Calculated properties

Al₂HfCN₂ [I4/mmm] was studied in SevenNet-l3i5 (machine-learned potential), where its average volume per atom equals 10.2 Å³ per atom.
Mg2HfGeO6 [R3] was studied in DFT (r2SCAN), where its CBM effective mass equals 0.51 mₑ.
Within DFT-PBEsol, alpha-quartz SiO2 [P3221] (-1.5% uniaxial strain along [1-100]) is found to have a lattice parameter a of 4.906 angstrom, a length of lattice vector c of 5.458 angstrom, a mass density of 2.609 g/cm3, an average nearest-neighbour interatomic distance of 1.620 angstrom, a distance from silicon to the closest atom in its first coordination shell of 1.620 angstrom and a maximum distance from Si to its first-shell neighbors of 1.625 angstrom. Measurements on unstrained SiO2 (P3121) find a = 4.917, c = 5.407 Å (diffraction). Measurements on unstrained SiO2 (α-quartz (low quartz), P3121) find a density of 2.65 g/cm³.
Within DFT-PBEsol, Ta₄MoC₅ [R3̄m] (under biaxial strain of +1.5% in the (101̄0) plane) is found to have a near-Fermi-level density of states (DOS, window half-width ≈ 0.2 eV) of 0.366 states/eV per atom, a strain energy E_s of 9.577 meV per atom and an average in-plane stress (tensile positive) of 9.574 GPa.
perovskite-type RbNbO₃ [Amm2] was studied in PET-MAD-S 1.6 (machine-learned potential), where its average volume per atom equals 13.9 Å³ per atom. Measurements on RbNbO3 (Amm2) find a volume of 13.63 Å³/atom (300 K, diffraction).
Within DFT-PBE, CuInCr₄S₈ [F4̄3m] is found to have a magnetic moment per atom of 0.86 μ_B/atom.
Within SevenNet-l3i5 (machine-learned potential), Zr3O [R-3c] is found to have an average volume per atom of 18.2 Å³ per atom. As measured, it has a volume of 17.83 Å³/atom (diffraction).
Within HSE03, In₂AlN₃ [R3] is found to have a theoretical minimum vertical band gap of 1.394 eV.
LiInTe₂ [R3m] was studied in PET-OMat-S+D3(BJ) (machine-learned potential) (remark: without LO-TO splitting), where its highest-frequency Γ mode without LO–TO splitting equals 387 1/cm.
In₇AlAs₈ [P4̄2m] was studied in DFT (r2SCAN) (remark: doubtful), where its formation enthalpy equals -0.42 eV per atom.
WMoS₄ [P6̄m2] (under biaxial strain of +2% in the (0001) plane) was studied in rev-vdW-DF2, where its strain energy E_s equals 12.60 meV per atom and its average in-plane stress (tensile positive) equals 5.372 GPa.
Within WC, Te [Pm3̄m] (under biaxial strain of +1% in the (001) plane) is found to have a near-Fermi-level density of states (DOS, window half-width ≈ 0.2 eV) of 0.553 states/eV per atom and an average electron speed at the Fermi level of 15.75 10⁵ m/s.